At the PBE level, the orthorhombic HfTiGe2Si2 (110) surface (No. 22) (d_slab = 8.7 Å) shows a work function of 3.99 eV.

At the LDA level, the monoclinic PdAs2 (001) surface (No. 15) (d_slab = 5.3 Å) shows a work function of 5.20 eV.

At the PBE level, the (100) surface of TaNbN2 (Amm2) (4.4 Å film) shows a work function of 4.11 eV.

At the PBEsol level, the orthorhombic ScGe (001) surface (No. 63) (d_slab = 9.3 Å) shows a work function of 3.79 eV.

At the PBE level, a (110) film of HfPd2 (about 10 Å thick, with Zn for the outermost Pd) shows a work function of 4.14 eV.

According to r2SCAN+rVV10, the rhombohedral Ta2BP (11-20) surface (No. 166) (d_slab = 8.3 Å) has a work function of 4.46 eV.

When TaS2 (P63/mmc) is measured, the work function is 5.6 eV. At the LDA level, a sheet of 2H-TaS2 (P63/mmc) (5 layers) shows a work function of 6.21 eV.

At the r2SCAN+D3(BJ) level, a two-dimensional (2D) nanosheet of 3R-ZnIn2S4 (2 monolayers) (remark: doubtful) shows a work function of 7.14 eV.

At the r²SCAN level, the costibite CoSbS (100) surface (No. 31) (d_slab = 9.0 Å) shows a work function of 4.90 eV.

At the PBEsol level, the orthorhombic TiNiSi (001) surface (No. 62) (d_slab = 13.9 Å) shows a work function of 3.98 eV.

According to r2SCAN+D3(BJ), a two-dimensional (2D) nanosheet of monoclinic NbMoS4 (No. 8) (2 monolayers) has a work function of 6.23 eV.

At the rev-vdW-DF2 level, a two-dimensional (2D) nanosheet of 1T-TiSe2 (2 monolayers) shows a work function of 5.53 eV.

According to LDA, the orthorhombic TiPdSi2 (100) surface (No. 31) (d_slab = 9.8 Å) has a work function of 4.56 eV.

Experimentally, Ni2Si (Pnma) has a work function of 4.9 eV. According to PBEsol, the cubic Ni2Si (110) surface (No. 225) (d_slab = 5.6 Å) has a work function of 4.79 eV.

According to PBEsol, the O3-NaRhO2 (11-20) surface (d_slab = 6.2 Å) has a work function of 3.69 eV.

At the PW91 level, a (001) film of TiC (about 9 Å thick, with Zr for the outermost Ti) shows a work function of 3.59 eV.